Q: What does r²SCAN give for hexagonal Hf6MnAs2 in P-62m, #189?
A: The cell volume per atom is 18.9 Å3/atom.

Task: estimate the r²SCAN result for trigonal Ti6N6TeS2 in P-31m, #162.
Answer: lowest zone-center optical phonon frequency (negative if imaginary) -143.5 1/cm

Q: What does vdW-DF-cx give for rhombohedral CdOsBr6 in R-3, #148?
A: The cell volume per atom is 26.0 Å3/atom.

Q: What does sX-LDA give for trigonal ordered Cs0.5Na0.5Te0.5Se0.5 in P3m1, #156?
A: The calculated direct band gap is 0.913 eV and the hole effective mass (harmonic mean over directions) is 1.633 m_0.

Task: estimate the GGA-PBEsol result for monoclinic NbAs2 in C2/m, #12 (-1% biaxial strain in the (100) plane).
Answer: strain energy E_s 3.210 meV atom⁻¹ and mean in-plane normal stress in the tension-positive convention -2.789 GPa

Q: What does SevenNet-l3i5+D3(BJ) (machine-learned potential) give for triclinic C26H8I2F14N2O4 in P-1, #2 (remark: without LO-TO splitting)?
A: The top zone-centre optical mode is 3176 1/cm.

Q: What does r²SCAN give for orthorhombic MgHg2Zn3Te6 in Pmm2, #25?
A: The hole effective mass (harmonic mean over directions) is 0.214 m_0.

Q: What does AM05 give for orthorhombic La2YSbP in Pmc2_1, #26 (remark: doubtful: it includes the strain energy of another functional's geometry)?
A: The E_form is -1.13 eV/atom.

Task: estimate the MACE-MPA-0+D3(BJ) (machine-learned potential) result for cubic Cs2NpI6 in Fm-3m, #225.
Answer: polycrystalline shear modulus in the Voigt-Reuss-Hill approximation 6.59 GPa, Young's modulus (Voigt–Reuss–Hill average) 16.69 GPa, elastic modulus C11 17.94 GPa, elastic modulus C12 8.83 GPa, elastic modulus C44 8.45 GPa and Poisson's ratio (Voigt–Reuss–Hill average) 0.266

Task: estimate the r²SCAN result for orthorhombic Ti2Pd2GaSb in Ama2, #40 (at 2.5 GPa) (remark: doubtful).
Answer: electron effective mass m* 1.11 m_0

Task: estimate the GGA-PBEsol result for orthorhombic MgCdHgSe3 in C222_1, #20.
Answer: E_form -0.65 eV/atom

Q: What does r²SCAN give for orthorhombic V4Cu in Fmmm, #69 (at 12 GPa)?
A: The N(E) within ~0.2 eV of E_F is 1.009 states/eV per atom, the polycrystalline shear modulus in the Voigt-Reuss-Hill approximation is 63.83 GPa, the Young's modulus (Voigt–Reuss–Hill average) is 175.5 GPa, the Poisson's ratio (Voigt–Reuss–Hill average) is 0.375, the longitudinal acoustic velocity (polycrystalline average) is 6.604 km/s and the transverse sound velocity v_t of the polycrystalline aggregate is 2.954 km/s.

Q: What does LDA+SOC give for tetragonal PdHgIn4 in P4/mmm, #123?
A: The N(E) within ~0.2 eV of E_F is 0.357 states/eV per atom.

Task: estimate the r²SCAN result for CoFe3Ni4 in P4/mmm.
Answer: cell volume per atom 11.0 Å3/atom

Task: estimate the PBEsol+DMFT result for orthorhombic TaFe2B in Cmcm, #63.
Answer: calculated VBM–CBM gap 0.00 eV

Task: estimate the AM05 result for PbSnO3 in P4/mbm.
Answer: E_form -1.42 eV/atom

Q: What does MACE-MPA-0 (machine-learned potential) give for rhombohedral Pt2Co4Pd in R3m, #160?
A: The polycrystalline shear modulus in the Voigt-Reuss-Hill approximation is 80.17 GPa, the Young's modulus (Voigt–Reuss–Hill average) is 212.9 GPa, the elastic modulus C11 is 354.6 GPa, the elastic modulus C12 is 155.4 GPa, the elastic modulus C13 is 126.8 GPa and the elastic modulus C33 is 330.8 GPa.

In the lab, Nb3Au (Pm-3n) shows a = 5.202 Å (A15).
Q: What does r²SCAN give for A15 Nb3Au?
A: The a-axis lattice constant is 5.214 Å, the density is 11.14 g cm⁻³, the average nearest-neighbor distance is 2.684 Å, the minimum first-shell distance around Nb is 2.607 Å and the longest Nb–X distance (X = first-shell neighbor) is 3.193 Å.

Task: estimate the GGA-PBEsol result for monoclinic Ca2Sn3O8 in C2/m, #12.
Answer: Debye temperature from elastic wave velocities 422.4 K

Experimentally, Co (Fm-3m) has a volume of 11.13 Å³/atom (291 K, diffraction).
Task: estimate the r2SCAN-L result for face-centered cubic Co.
Answer: cell volume per atom 10.7 Å3/atom

Task: estimate the LDA result for P3-NaVS2 (-2% uniaxial strain along [11-20]) (remark: not the ground state).
Answer: N(E) within ~0.2 eV of E_F 0.961 states/eV per atom, avg. Fermi velocity v_F 0.970 10⁵ m/s, spin polarization near the Fermi level 96.52 % and max. atomic spin moment m_s 2.129 μ_B

Q: What does GGA-PBEsol give for orthorhombic YPtAlGe in Cmcm, #63 (-3% biaxial strain in the (001) plane)?
A: The cell volume per atom is 18.4 Å3/atom.

Q: What does HSE give for tetragonal MoRu4Cu in I422, #97?
A: The calculated VBM–CBM gap is 0.00 eV.

Q: What does r2SCAN+SOC give for rhombohedral ordered PbSe0.5Te0.5 in R-3m, #166 (remark: doubtful: it includes the strain energy of another functional's geometry)?
A: The E − E(Imma ordering) is -13.79 meV atom⁻¹.

Task: estimate the r2SCAN+rVV10 result for monoclinic C3H9ClSi in P2_1/m, #11 (at 1 GPa).
Answer: electron effective mass m* 0.54 m_0

Task: estimate the r2SCAN+rVV10 result for orthorhombic CoMnO2F2 in Cmmm, #65 (remark: not the ground state).
Answer: E_form -2.03 eV/atom

Q: What does PET-OMat-S (machine-learned potential) give for monoclinic Fe2Ir in C2/m, #12?
A: The B_0 is 169 GPa.

Q: What does PET-MAD-S 1.6 (machine-learned potential) give for trigonal NaCaLuF6 in P3, #143?
A: The cell volume per atom is 11.8 Å3/atom.

Task: estimate the SevenNet-l3i5 (machine-learned potential) result for Pt5Au in P-62m (on the lattice of Pt5Cu).
Answer: B_0 288 GPa

Q: What does GGA-PBEsol give for C11b Cr2Al?
A: The N(E) within ~0.2 eV of E_F is 0.856 states/eV per atom and the avg. Fermi velocity v_F is 2.730 10⁵ m/s.

Q: What does PET-MAD-S 1.6 (machine-learned potential) give for trigonal InGa3N3Sb in P3m1, #156?
A: The cell volume per atom is 16.6 Å3/atom.

Task: estimate the SevenNet-0+D3(BJ) (machine-learned potential) result for monoclinic Sn2SeSO10 in C2, #5.
Answer: cell volume per atom 14.0 Å3/atom